We ran DFT-HSE06 on the (101) surface of Ti3Ru2Cu in P4/mmm (8.7 Å film) and found that its computed bandgap is 0.00 eV.
When RbCdSbBr3Cl3 in #1 is calculated with optPBE-vdW (remark: doubtful: it relaxed to a cell whose proportions differ from the given one's by over 8%), the computed bandgap is 3.04 eV.
We ran DFT-HSE06 on a (001)-oriented SrAgBi surface in #129 (d_slab = 22.5 Å) and found that its computed bandgap is 0.00 eV.
We ran r2SCAN+SOC on a (001)-oriented W2Mo surface in #139 (d_slab = 9.4 Å) and found that its computed bandgap is 0.00 eV.
We ran HSEsol on a (010)-oriented Se surface in #63 (d_slab = 7.8 Å) and found that its computed bandgap is 0.00 eV. In the lab, bulk Se (P3121) shows a band gap of 1.74 eV.
We ran DFT-HSE06 on MgAs3P in #7 and found that its computed bandgap is 0.73 eV.
We ran GW (G0W0@HSE06) on SrAg2GeS4 in #23 and found that its computed bandgap is 1.67 eV. In experiments on SrAg2GeS4 (tetragonal Ag2BaGeS4 type, I-42m), the band gap is 1.73 eV (powder, diffuse reflectance).
When the (100) surface of Pt4Ni3Ga in I4/mmm (5.8 Å film) is calculated with DFT-HSE06, the computed bandgap is 0.00 eV.
When Cd3MgS4 in #8 is calculated with DFT-PBEsol, the computed bandgap is 1.34 eV.
We ran vdW-DF-C09 on a (0001)-oriented Mg2PdAl surface in #194 (d_slab = 8.6 Å) and found that its computed bandgap is 0.00 eV.
We ran DFT-HSE06 on BeMgGe2N4 in #40 and found that its computed bandgap is 3.16 eV.
We ran vdW-DF3-opt1 on SrAl2Ge2O8 in #147 and found that its computed bandgap is 3.79 eV.